Simulation summary

We ran r2SCAN+rVV10 on Li2SrBr4 in C2/m and found that its shear modulus is 5 GPa and its Young's modulus is 14 GPa.
When tetragonal Ta4ZnB in P4/mcc, #124 is calculated with r2SCAN meta-GGA, the shear modulus is 129 GPa and the Young's modulus is 323 GPa.
When rhombohedral InSbSe2 in R-3m, #166 is calculated with r2SCAN+rVV10, the shear modulus is 24 GPa and the Young's modulus is 61 GPa.
When Ti2B3 in Cmcm is calculated with r2SCAN meta-GGA, the shear modulus is 236 GPa and the Young's modulus is 534 GPa.
We ran r2SCAN meta-GGA on cubic Mn2VGe in Fm-3m, #225 and found that its shear modulus is 46 GPa and its Young's modulus is 122 GPa.
We ran r2SCAN+rVV10 on tetragonal Sr4BiAsO in I4mm, #107 and found that its shear modulus is 30 GPa and its Young's modulus is 74 GPa.
We ran r2SCAN meta-GGA on tetragonal MnAl3 in I4/mmm, #139 and found that its shear modulus is 73 GPa and its Young's modulus is 168 GPa.
When rock-salt SrS in Fm-3m is calculated with r2SCAN meta-GGA, the shear modulus is 35 GPa and the Young's modulus is 86 GPa.
We ran r2SCAN meta-GGA on monoclinic lithium metaborate and found that its shear modulus is 37 GPa and its Young's modulus is 92 GPa.
We ran r2SCAN meta-GGA on orthorhombic Ti2TaSn in Cmcm, #63 and found that its shear modulus is 64 GPa and its Young's modulus is 168 GPa.
When X2-scandium monosilicate is calculated with r2SCAN meta-GGA, the shear modulus is 70 GPa and the Young's modulus is 178 GPa.
We ran r2SCAN meta-GGA on monoclinic BaMg2Cu2 in C2/m, #12 and found that its shear modulus is 18 GPa and its Young's modulus is 47 GPa.
We ran r2SCAN+U on rhombohedral InMoF6 in R-3, #148 and found that its shear modulus is 21 GPa and its Young's modulus is 50 GPa.
We ran r2SCAN meta-GGA on tetragonal ordered Hf0.5Ti0.5C in I4_1/amd, #141 and found that its shear modulus is 186 GPa and its Young's modulus is 447 GPa.
We ran r2SCAN meta-GGA on monoclinic ordered Mg0.8Cd0.2O in C2/m, #12 and found that its shear modulus is 103 GPa and its Young's modulus is 254 GPa.
When triclinic magnesium metasilicate in P-1, #2 is calculated with r2SCAN meta-GGA, the shear modulus is 53 GPa and the Young's modulus is 134 GPa. Experiment gives MgSiO3 (perovskite (GdFeO3 type), Pnma) a shear modulus of 184.2 GPa (Hill average). Experiment gives MgSiO3 (phase not stated) a Young's modulus of 90 GPa (ceramic).
When Ca5Rh19P12 in P-62m is calculated with r2SCAN meta-GGA, the shear modulus is 71 GPa and the Young's modulus is 190 GPa.
We ran r2SCAN meta-GGA on tetragonal ordered Mg0.5Zn0.5S in P-4m2, #115 and found that its shear modulus is 27 GPa and its Young's modulus is 70 GPa.
We ran r2SCAN meta-GGA on monoclinic CaLaNiFeO6 in Pc, #7 and found that its shear modulus is 82 GPa and its Young's modulus is 212 GPa.
We ran r2SCAN meta-GGA on hexagonal Hf3GaC2 in P6_3/mmc, #194 and found that its shear modulus is 130 GPa and its Young's modulus is 311 GPa.
When rocksalt columbium carbide is calculated with r2SCAN meta-GGA, the shear modulus is 215 GPa and the Young's modulus is 524 GPa. Measurements on it find a shear modulus of 198 GPa (room-temperature experiment of Brown et al. 1966) and a Young's modulus of 580 GPa.
When rocksalt lanthanum monoxide is calculated with r2SCAN meta-GGA, the shear modulus is 66 GPa and the Young's modulus is 170 GPa.
We ran r2SCAN+rVV10 on monoclinic yttrium pentaphosphide in P2_1/m, #11 and found that its shear modulus is 47 GPa and its Young's modulus is 116 GPa.
When LaMgCu2 in P63/mmc is calculated with r2SCAN meta-GGA, the shear modulus is 24 GPa and the Young's modulus is 62 GPa.
When NdTe in Fm-3m (no spin) is calculated with r2SCAN meta-GGA, the shear modulus is 23.7 GPa and the Young's modulus is 63 GPa.
We ran r2SCAN meta-GGA on Ti4Cu2O in Fd-3m and found that its shear modulus is 88 GPa and its Young's modulus is 225 GPa.
We ran r2SCAN+U on orthorhombic ferrous aluminate in Imma, #74 and found that its shear modulus is 102 GPa and its Young's modulus is 264 GPa. In experiments on FeAl2O4 (spinel, Fd-3m), the shear modulus is 83.95 GPa (298 K, Hill average from single-crystal constants, ultrasonic pulse).
We ran r2SCAN meta-GGA on rhombohedral Mn6Co6Ga3Ge in R3m, #160 and found that its shear modulus is 84 GPa and its Young's modulus is 211 GPa.
When Ba2Cu2NbF12 in P-1 is calculated with r2SCAN+U, the shear modulus is 20 GPa and the Young's modulus is 53 GPa.
We ran r2SCAN meta-GGA on tetragonal KNi2S2 in I4/mmm, #139 and found that its shear modulus is 30 GPa and its Young's modulus is 75 GPa.
We ran r2SCAN meta-GGA on hexagonal YTiB4 in P6/mmm, #191 and found that its shear modulus is 213 GPa and its Young's modulus is 475 GPa.
When hexagonal Pt2Bi3 in P6_3/mmc, #194 is calculated with r2SCAN meta-GGA, the shear modulus is 22 GPa and the Young's modulus is 63 GPa.